First-principles data

1. ordered Cd₀.₅Zn₀.₅Te in No. 160: bond-order (force field) cell volume per atom 31 Å³/atom
2. hexagonal GdCl₃: GGA-PBEsol cell volume per atom 23 Å³/atom; vs expt.: volume = 24.09 Å³/atom (diffraction)
3. SnMoO₅ in No. 11: vdW-DF-C09 cell volume per atom 12 Å³/atom
4. Ta₂O₅ in No. 65: vdW-DF-cx cell volume per atom 14 Å³/atom; vs expt.: Ta2O5 (Pmmm): volume = 12.73 Å³/atom (diffraction)
5. AgGaSeTe in No. 156: GGA-PBEsol cell volume per atom 22 Å³/atom
6. CaYAsS in No. 123: GGA-PBEsol cell volume per atom 23 Å³/atom
7. MgCd2Cl6 in P-31m: PBE+D3(BJ) cell volume per atom 24 Å³/atom
8. LuCuS₂ in No. 156: PET-OMAD-S (machine-learned potential) cell volume per atom 19 Å³/atom; vs expt.: LuCuS2 (Pnma): volume = 20.06 Å³/atom (diffraction)
9. ZnSnO3 in C2/m: GGA-PBEsol cell volume per atom 12 Å³/atom
10. TaSbO₄F₂ in No. 121: SevenNet-0 (machine-learned potential) cell volume per atom 15 Å³/atom
11. cubic CaTiO₃ in No. 221: r²SCAN cell volume per atom 11 Å³/atom; vs expt.: CaTiO3 (Pnma): volume = 11.18 Å³/atom (298 K, diffraction)
12. W₄NbMoC₆ in No. 8: r²SCAN cell volume per atom 11 Å³/atom
13. In₂Al₂SeS₅ in No. 5: GGA-PBEsol cell volume per atom 20 Å³/atom
14. Li₄ZnCd₃As₄ in No. 215: PBE+D3(BJ)+U cell volume per atom 19 Å³/atom
15. CdZnS2 in R3m: PET-OMAD-S (machine-learned potential) cell volume per atom 22 Å³/atom
16. RuRhAl2 in P4/mmm: optB86b-vdW cell volume per atom 13 Å³/atom
17. Fe2SeTe in P4mm: rev-vdW-DF2 cell volume per atom 19 Å³/atom
18. BaCdPF in No. 129: GGA-PBE cell volume per atom 23 Å³/atom
19. ordered Sn₀.₅Ge₀.₅Se in No. 11: LDA cell volume per atom 24 Å³/atom
20. La4P3N in Pm-3m: PET-OMAD-S (machine-learned potential) cell volume per atom 25 Å³/atom
21. BaSrTi2O6 in Amm2: rigid-ion Morse (force field) (remark: doubtful) cell volume per atom 12 Å³/atom
22. NaMoSO in No. 160: GGA-PBEsol cell volume per atom 13 Å³/atom
23. AgIO3 in P63: GGA-PBE cell volume per atom 18 Å³/atom; vs expt.: AgIO3 (Pca21): volume = 15.94 Å³/atom (diffraction)
24. PbSO3 in P21/m: SevenNet-l3i5 (machine-learned potential) cell volume per atom 16 Å³/atom; vs expt.: volume = 14.77 Å³/atom (diffraction)
25. Ge₂Sb₂Se₅ in No. 8: PET-OMat-S (machine-learned potential) cell volume per atom 27 Å³/atom
26. MgGeN₂ in No. 156: r2SCAN+D3(BJ) cell volume per atom 12 Å³/atom
27. ZnCd₃Ge₂Si₂O₁₂ in No. 1: GGA-PBEsol cell volume per atom 10 Å³/atom
28. In3GaPAs3 in Pm: GGA-PBE cell volume per atom 28 Å³/atom
29. CaCu₂O₃ in No. 59: LDA+U cell volume per atom 11 Å³/atom
30. Ga₂AlSb₃ in No. 156: PET-OMat-S+D3(BJ) (machine-learned potential) cell volume per atom 29 Å³/atom
31. MnCoSn₂O₆ in No. 146: rigid-ion Morse (force field) (remark: not the ground state) cell volume per atom 12 Å³/atom
32. alpha-cristobalite SiO2 in P41212: BKS (force field) cell volume per atom 13 Å³/atom; vs expt.: volume = 14.40 Å³/atom (338 K, diffraction)